| formula | symmetry | system | method | remark | volume [Å³ per atom] | experiment |
|---|---|---|---|---|---|---|
| NaCl-type magnesium telluride | - | - | SCAN | - | 26.2 | MgTe (P63mc): volume = 33.00 Å³/atom (diffraction) |
| ordered Mg0.4Cd0.2Zn0.4Te | I-4m2 | - | AM05+U | - | 31.4 | - |
| Li2PtSb | F-43m | - | WC | - | 15.7 | - |
| Mg3Cd3SeTe5 | P3m1 | - | DFT-LDA | - | 31.7 | - |
| MgZn3Zr4Rh4 | I4mm | - | HSEsol | - | 16.2 | - |
| ordered PdGe0.4Si0.6 | P4/mmm | - | rev-vdW-DF2 | - | 15.1 | - |
| ordered Cs0.5Li0.5S | Imm2 | - | SevenNet-0 (machine-learned potential) | - | 38.3 | - |
| In3NSb2 | P3m1 | - | DFT (PBEsol) | - | 27.5 | - |
| Lu2PtAg | P4/mmm | - | SCAN | - | 20.3 | - |
| FeB-type manganese monoboride | - | -1% isotropic strain within the (100) plane | HSE06 hybrid DFT | doubtful | 9.1 | unstrained MnB (Pnma): volume = 8.58 Å³/atom (diffraction) |
| Co2ZnGe2 | P-3m1 | - | r2SCAN meta-GGA | - | 13.2 | - |
| Ni3PtAl4 | Pmmm | - | DFT (PBEsol) | - | 12.5 | - |
| Mg2Zn3Se4Te | Imm2 | - | r2SCAN meta-GGA | - | 25.3 | - |
| Zr4CoPd | P4/mmm | - | EAM (force field) | - | 19.6 | - |
| Rb2SnCl4Br2 | I4/mmm | - | PET-MAD-S 1.6+D3(BJ) (machine-learned potential) | - | 29.8 | - |
| Heusler MnCo2Si | - | - | PET-OMat-S (machine-learned potential) | - | 11.2 | volume = 11.09 Å³/atom (diffraction) |